Simulation summary

In the lab, HgTe (F-43m) shows a shear modulus of 14.7 GPa, a Young's modulus of 39.4 GPa (290 K, Hill average from single-crystal stiffnesses), a C11 of 54.8 GPa (zincblende, 290 K), a C12 of 38.1 GPa (zincblende, 290 K), a C44 of 20.4 GPa (single crystal, 290 K) and a Poisson's ratio of 0.344 (isotropic average of measured elastic constants). WC predicts that zincblende HgTe has a shear modulus (Hill average) of 13.74 GPa, a Young's modulus (Hill average) of 37.17 GPa, an elastic constant C11 of 52.16 GPa, an elastic constant C12 of 36.85 GPa, an elastic constant C44 of 20.33 GPa and a Poisson's ratio (Hill average) of 0.352. Experiment gives CuCl (F-43m) a shear modulus of 8.9 GPa, a Young's modulus of 24.8 GPa, a Poisson's ratio of 0.396 (zincblende, Hill average from single-crystal stiffnesses, ultrasonic pulse) and a longitudinal speed of sound of 3.512 km/s (zincblende, Hill average from single-crystal stiffnesses, ultrasonic pulse). PBEsol+D3(BJ) predicts that nantokite (CuCl) (started as zinc blende) has a shear modulus (Hill average) of 5.51 GPa, a Young's modulus (Hill average) of 16.08 GPa, an energy relative to the wurtzite structure of 0.22 meV/atom, a Poisson's ratio (Hill average) of 0.460 and a longitudinal speed of sound in a polycrystal of 4.063 km/s. r²SCAN predicts that CuAu-ordered Ga2PAs has a shear modulus (Hill average) of 56.62 GPa, a Young's modulus (Hill average) of 138.6 GPa, an elastic constant C11 of 176.9 GPa, an elastic constant C12 of 27.00 GPa and an elastic constant C13 of 55.10 GPa. PBEsol predicts that half-Heusler YNiSb has a shear modulus (Hill average) of 62.11 GPa, a Young's modulus (Hill average) of 154.6 GPa, an elastic constant C11 of 207.8 GPa, an elastic constant C12 of 47.71 GPa and an elastic constant C44 of 52.38 GPa. Experimentally, SrHfO3 (Pnma) has a Young's modulus of 219.8 GPa (polycrystal). Experimentally, SrHfO3 (orthorhombic perovskite, Pnma) has a shear modulus of 87.9 GPa (ceramic, 298 K, 91% dense, ultrasonic pulse-echo). PBE predicts that cubic SrHfO3 [Pm-3m] has a shear modulus (Hill average) of 99.89 GPa, a Young's modulus (Hill average) of 248.9 GPa, an elastic constant C11 of 341.1 GPa, an elastic constant C12 of 74.45 GPa and an elastic constant C44 of 82.23 GPa. MACE-MPA-0 (machine-learned potential) gives Sc2GaAl intermetallic [Cmmm] a shear modulus (Hill average) of 44.65 GPa, a Young's modulus (Hill average) of 111.9 GPa, a Poisson's ratio (Hill average) of 0.253, a longitudinal speed of sound in a polycrystal of 5.779 km/s, a transverse speed of sound in a polycrystal of 3.322 km/s and an elastic Debye temperature of 410.6 K. PBE gives TaNbP2 [Imm2] a shear modulus (Hill average) of 117.1 GPa, a Young's modulus (Hill average) of 293.0 GPa, a Poisson's ratio (Hill average) of 0.251, a longitudinal speed of sound in a polycrystal of 6.346 km/s, a transverse speed of sound in a polycrystal of 3.659 km/s and an elastic Debye temperature of 480.6 K. PET-OMAD-S (machine-learned potential) gives Mg3Zn3S5Te [P3m1] a shear modulus (Hill average) of 20.57 GPa, a Young's modulus (Hill average) of 55.24 GPa, an elastic constant C11 of 89.42 GPa, an elastic constant C12 of 47.50 GPa, an elastic constant C13 of 38.13 GPa and an elastic constant C33 of 99.68 GPa. PET-MAD-S 1.6 (machine-learned potential) predicts that Ga3AlP2N2 [P3m1] has a shear modulus (Hill average) of 63.32 GPa, a Young's modulus (Hill average) of 160.5 GPa, an elastic constant C11 of 192.7 GPa, an elastic constant C12 of 64.66 GPa, an elastic constant C13 of 69.06 GPa and an elastic constant C33 of 254.3 GPa. r²SCAN gives Ba2SnZrO6 [P4/mmm] a shear modulus (Hill average) of 100.9 GPa, a Young's modulus (Hill average) of 250.5 GPa, an elastic constant C11 of 303.1 GPa, an elastic constant C12 of 87.23 GPa and an elastic constant C13 of 89.72 GPa. PET-OMAD-S+D3(BJ) (machine-learned potential) predicts that the lithium titanium molybdenum oxide Li2TiMoO6 [R3] has a shear modulus (Hill average) of 64.83 GPa, a Young's modulus (Hill average) of 165.3 GPa, an elastic constant C11 of 225.4 GPa, an elastic constant C12 of 60.15 GPa, an elastic constant C13 of 75.79 GPa and an elastic constant C33 of 230.7 GPa. PET-OMat-S (machine-learned potential) gives the tin phosphide Sn3P4 [P63/m] a shear modulus (Hill average) of 13.84 GPa, a Young's modulus (Hill average) of 36.77 GPa, an elastic constant C11 of 53.88 GPa, an elastic constant C12 of 33.13 GPa, an elastic constant C13 of 21.56 GPa and an elastic constant C33 of 61.41 GPa.